alpha-MnMoO4 | SCAN | calculated band-gap energy: 1.8 eV
CdI2-type GeI2 (P-3m1) | BLYP (remark: it relaxed far from the starting structure) | ΔH_f: -0.4 eV/atom; vs experimental value: formation enthalpy -77.83 kJ/mol (powder, 298 K, solution calorimetry)
K3NaSn3Se8 (P4/nbm), geometry from r2SCAN plus rVV10 nonlocal correlation | r2SCAN+rVV10 with independent particles and HSE06's gap, where absorption reaches 1 per μm | calculated opt. band gap: 2.50 eV; vs experimental value: K3NaSn3Se8 (tetragonal): band gap 2.2 eV
Au (Fm-3m) | HSEsol | orientation-averaged shear modulus G: 26.9 GPa | E_iso: 76.8 GPa | ν (polycrystalline): 0.426 | second-order elastic constant C11: 191 GPa | second-order elastic constant C12: 163 GPa | second-order elastic constant C13: 163 GPa; vs experimental value: shear modulus 27 GPa, Young's modulus 79 GPa (annealed), Poisson's ratio 0.42 (fcc, as drawn), C11 192.44 GPa (single crystal, 296.5 K), C12 163.1 GPa (fcc, 298 K)